First-principles data

[r2SCAN with spin-orbit coupling] FePdP6 [No. 12]: inversion energy by r2SCAN (negative if inverted) = -0.53 eV
[r2SCAN meta-GGA] NaSrS [No. 129]: volume = 31.7 Å³/atom
[r2SCAN+U+rVV10] WOCl2 [Immm]: formation energy = -1.38 eV/atom [experiment: WOCl2 (phase not stated): formation enthalpy = -648 kJ/mol, or -1.68 eV/atom (298 K)]
[r2SCAN+rVV10] SnNbO4 [No. 8]: density = 5.81 g/cm³, energy above competing phases = 108 meV/atom, cohesive energy = 5.96 eV/atom
[r2SCAN meta-GGA] PdS [P42/mmc], (201) surface: surface energy = 0.78 J/m2
[r2SCAN meta-GGA] Cu3AgP8 [P1]: bulk modulus = 72 GPa
[r2SCAN meta-GGA] Mg2GaSbN4 [Pc]: shear modulus = 75 GPa, Young's modulus = 192 GPa
[strained cells' levels (r2SCAN, without spin-orbit coupling)] Sc5Pt2Au3PbSn2Bi2 [No. 44]: holes' deformation potential = 2.1 eV
[HSE06 hybrid DFT] GeSi8 [No. 11]: volume = 20.9 Å³/atom
[r2SCAN+U] iron oxyfluoride (FeOF) [No. 31]: formation energy = -2.11 eV/atom
[r2SCAN meta-GGA] LuScH2O2 [P-4m2], temperature: 300, grain: 20: lattice thermal conductivity in its best direction at 300 K by the Boltzmann equation in r2SCAN = 14.45 W/(m K), mean lattice thermal conductivity with one isotope of each element at 300 K by the Boltzmann equation in r2SCAN = 13.36 W/(m K), share of the heat-carrying phonons' scattering that is by four-phonon collisions at 300 K by the Boltzmann equation in r2SCAN = 4.0 %, free path beyond which half of the heat is carried at 300 K by the Boltzmann equation in r2SCAN = 70.8 nm, lattice thermal conductivity along a at 300 K by the Boltzmann equation in r2SCAN = 14.45 W/(m K), lattice thermal conductivity along b at 300 K by the Boltzmann equation in r2SCAN = 14.45 W/(m K)
[G0W0 with the Wannier-Mott model (from r2SCAN)] Rb4Au3Br [No. 229] (remark: with the binding by the Wannier-Mott model): calculated optical gap by G0W0 and the Bethe-Salpeter equation = 2.84 eV
[r2SCAN meta-GGA] Pd2Cu3 [C2/m]: bulk modulus = 171 GPa
[r2SCAN meta-GGA] ScHgPb [F-43m], (211) surface: surface energy = 0.26 J/m2
[r2SCAN meta-GGA] CoBe8Ga [No. 166]: formation energy = 0.02 eV/atom
[r2SCAN meta-GGA] ordered In0.5Ga0.5F3 [No. 201]: calculated band gap = 5.52 eV
[r2SCAN meta-GGA] barium manganese arsenide (BaMn2As2) [No. 139]: largest atomic moment = 3.94 μB, magnetisation = 0.00 T, lead of parallel spins over the best other order = -439 meV per magnetic atom [experiment: ordered moment = 3.88 μB (tetragonal ThCr2Si2-type, for Mn, 10 K, neutron powder diffraction)]
[r2SCAN meta-GGA] MnCoSi4 [Cmce]: volume = 12.4 Å³/atom
[r2SCAN meta-GGA] PdAl2O4 [I-42d], (211) surface (remark: may be polar): surface energy = 1.36 J/m2
[r2SCAN+rVV10] Rb8In27Sb19 [No. 81]: lattice thermal conductivity in its best direction at 300 K by the Boltzmann equation in r2SCAN = 0.70 W/(m K)
[HSE06 hybrid DFT] CuPt3BS5 [P2221]: calculated least direct gap = 1.63 eV
[HSE06 hybrid DFT] Ge4SbTe4 [No. 156]: calculated band gap = 0.38 eV
[r2SCAN meta-GGA] ScHfAs2 [P4/mmm]: volume = 19.9 Å³/atom
[r2SCAN meta-GGA] SnAs2 [No. 58], (0 2 1) slab: surface energy = 0.27 J/m2
[r2SCAN meta-GGA] Cu2In3Sn [Pn-3m]: spin polarisation of the current, negative for the minority spin = 0.00 %, lowest plasma frequency of any direction = 7.32 eV, highest plasma frequency of any direction = 7.32 eV, resistivity times mean free path = 11.7 10⁻¹⁶ Ω m², resistivity times mean free path, along the best axis = 11.7 10⁻¹⁶ Ω m², resistivity times mean free path, along the worst axis = 11.7 10⁻¹⁶ Ω m²
[G0W0@r2SCAN (with r2SCAN's spin-orbit coupling added)] calcite lutetium borate: calculated least direct gap by G0W0 with spin-orbit coupling = 8.22 eV, calculated excess of the least direct gap over the band gap by G0W0 with spin-orbit coupling = 0.33 eV
[r2SCAN+rVV10] SnSb2Te4 [No. 10]: shear modulus = 24 GPa, Young's modulus = 60 GPa
[r2SCAN meta-GGA] ScCu3Ga2 [No. 164]: width of the hyperbolic range of photon energy = 0.00 eV, chroma C* = 11, lightness L* = 78, redness a* = 8, yellowness b* = 7, least plasma energy over polarisations = 5.64 eV
[r2SCAN+rVV10] GeIrSe [No. 14], (1 0 0) slab: surface energy = 1.08 J/m2
[r2SCAN meta-GGA] copper(I) vanadate (Cu3VO4) [No. 31], (0 1 0) slab: ionization potential = 4.70 eV
[DD-RSH-CAM with spin-orbit coupling] BiGeAsO6 [No. 149]: calculated band gap = 4.12 eV
[r2SCAN with the gap of HSE06, with independent particles] BiPdSbO6 [No. 149], gap: HSE06, wavelength: 193, period: 100, width: 30, height: 150: film's refractive index n at 193 nm = 2.02, film's extinction coefficient k at 193 nm = 1.39